Simulation summary

Calculations on V6CdGe in Pm-3 with DFT-PBE yield a calculated band gap of 0.00 eV. With DFT-PBE, we obtain for ZrNiSi2 in Pmn21 a lowest optical phonon at the zone centre (negative if imaginary) of 96.00 cm⁻¹. Calculations on the point defect V_Nb^{0} in δ′-NbN (36-atom cell, N-rich) with DFT (LDA) (remark: doubtful: it includes the strain energy of another functional's geometry) yield a formation energy of -0.58 eV. Calculations on an ultrathin sheet of Ga3Se2S in Cm (2 layers) with PBEsol+D3(BJ) (remark: doubtful) yield an electron affinity of 4.24 eV. Calculations on the point defect Pb_Sb in trigonal SbI3 (under -0.5% of biaxial strain in the (0001) plane, 1 in 8) with r2SCAN+rVV10 yield a substitution energy of -0.18 eV. With PW91, we obtain for the (110) face of Mo in Im-3m (8.9 Å film) a work function of 4.21 eV. In the lab, it shows a work function of 4.95 eV ((110) face). With BLYP, we obtain for the point defect V_Se^{0} (site 2 of 2) in a sheet of Hf3S4Se2 (27-atom cell, from the pure elements) (remark: doubtful: it includes the strain energy of another functional's geometry) a formation energy of 2.87 eV. Calculations on a neutral N interstitial in AlBN2 in Pm (32-atom cell, from the pure elements) with DFT (LDA) (remark: doubtful: it includes the strain energy of another functional's geometry) yield a formation energy of 1.51 eV. Calculations on B2 CoFe with optB88-vdW yield a net magnetic moment of 2.22 μB per atom. Experiment gives it a saturation moment per atom of 2.35 μB (CsCl type (B2), atomically ordered). With DFT-PBEsol, we obtain for the point defect Sc_Zr (next to 3 C and 3 N) in Hf2Zr2CN3 in R3m (1 in 8) a density of states within about 0.4 eV of the Fermi level of 0.272 states/eV per atom. Calculations on the (11-20) face of InGaN2 in P3m1 (5.0 Å film) with DFT-PBEsol yield an ionization potential of 5.34 eV. With DFT-PBEsol, we obtain for the point defect V_Nb^{0} (next to 6 C) in Nb5C2N3 in P-6m2 (40-atom cell) a density of states within about 0.4 eV of the Fermi level of 0.360 states/eV per atom. Calculations on the (0001) face of beta-Si3N4 in P63/m (4.4 Å film) with DFT-PBE yield a calculated smallest direct gap of 1.301 eV. In the lab, bulk Si3N4 (γ, spinel, Fd-3m) shows a band gap of 5.05 eV (direct). With HSE06@PBE, we obtain for the (010) face of CdHgZn2S4 in Cm (5.9 Å film) a calculated smallest direct gap of 3.022 eV. With PBE+D3(BJ), we obtain for an ultrathin sheet of MoReSe4 in Pmma (1 layer) a work function of 4.32 eV. With DFT-PBEsol, we obtain for vacancy-ordered double perovskite Cs2SnCl6 a lattice constant a of 10.35 Å, a density of 3.583 g/cm³, a mean distance to the nearest neighbour of 2.719 Å and a mean distance from Cs to its 12 nearest neighbours of 3.660 Å. In experiments on it, a = 10.37 Å (K2PtCl6 type (J1_1)). With DFT (LDA), we obtain for the point defect Ge_i^{0} in GeBi2Se4 in R3m (28-atom cell, from the pure elements) (remark: doubtful: it includes the strain energy of another functional's geometry) a formation energy of 0.68 eV. With PBE0, we obtain for LaBi2FeO6 in R3 a largest spin moment on one atom of 4.192 μB. With PET-OMat-S (machine-learned potential), we obtain for MnS2 in Pa-3 a volume of 13.6 Å³ per atom. With vdW-DF2, we obtain for the (11-20) face of K2HCl in R-3m (8.6 Å film) an ionization potential of 4.12 eV. Calculations on a neutral Ba vacancy (4-fold site) in Ba3Au2 in R-3 (30-atom cell) with DFT-PBE yield a density of states within about 0.4 eV of the Fermi level of 0.744 states/eV per atom. With PBE+D3(BJ), we obtain for an ultrathin sheet of boehmite (HAlO2) in Cmc21 (1 layer) a cleavage energy of 1.09 J/m². With PBEsol+U, we obtain for the (11-20) face of Zn5Se2Te3 in R3m (8.4 Å film) (remark: doubtful: it includes the strain energy of another functional's geometry) a surface energy of 0.33 J/m². With PBE+D3(BJ), we obtain for Bi2InSbTe6 in Cm (remark: doubtful: the gap is so narrow that the bands may be crossed or inverted) a calculated band gap of 0.06 eV. Calculations on the (010) face of Mg3Cd2O5 in Immm (6.7 Å film) with DFT-PBEsol yield a mean distance to the nearest neighbour of 2.151 Å, a distance between the film's outermost nuclei of 4.636 Å and a shortest distance between two atoms of 2.074 Å. With DFT-PBE, we obtain for the (11-20) face of Li2BiNbO6 in R-3 (7.9 Å film) a mean distance to the nearest neighbour of 1.947 Å, a distance between the film's outermost nuclei of 7.241 Å and a shortest distance between two atoms of 1.773 Å. With DFT-r2SCAN, we obtain for the point defect N_i^{0} in WMoN2 in Imm2 (32-atom cell) a density of states within about 0.4 eV of the Fermi level of 0.440 states/eV per atom. With DFT-r2SCAN, we obtain for the point defect Si_Al in V2AlC MAX phase (1 in 8) a substitution energy of 0.02 eV. Calculations on ZrHf3O8 in C222 with DFT-PBEsol (remark: doubtful) yield a hole mass (harmonic mean over directions) of 1.827 m_e. Calculations on Cl substituting for O (next to 1 Ir and 2 Ti) in TiIrO4 in Cmmm (1 in 16) with vdW-DF yield a density of states within about 0.4 eV of the Fermi level of 0.349 states/eV per atom. With DFT-PBE, we obtain for the (100) surface of ScCu3 in I4/mmm (5.9 Å film) a density of states within about 0.2 eV of the Fermi level of 0.590 states/eV per atom. With r2SCAN+SOC, we obtain for Ta4BC in P4/mcc a density of states within about 0.4 eV of the Fermi level of 0.421 states/eV per atom.